Computed values

According to DFT (PBEsol), orthorhombic La2Ti2O7 (#36) (+1.2% shear strain between [010] and [100]) has a strain energy E_s of 0.413 meV/atom and a τ_shear of 0.875 GPa.
According to PBE0, wurtzite CdTe (P63mc) (started as Cmc21) has a calculated E_g (direct) of 2.150 eV and a relative energy vs. the wurtzite polymorph of 0.00 meV/atom. Experiment gives CdTe (wurtzite, P63mc) a band gap of 1.53 eV (nanostructure, micro-photoluminescence).
According to PBE+D3(BJ), Pt3SSe5 (#146) (+1.5% biaxial strain in the (0001) plane) has a strain along the (0001) plane normal of -2.055 %.
At the SevenNet-l3i5 (machine-learned potential) level, wurtzite MgTe (#186) shows a modulus of rigidity (Hill average) of 10.85 GPa, an isotropic Young's modulus in the Voigt–Reuss–Hill (VRH) scheme of 29.19 GPa, an elastic stiffness c11 of 45.98 GPa, an elastic stiffness c12 of 25.41 GPa, an elastic stiffness c13 of 22.68 GPa and an elastic stiffness c33 of 49.18 GPa.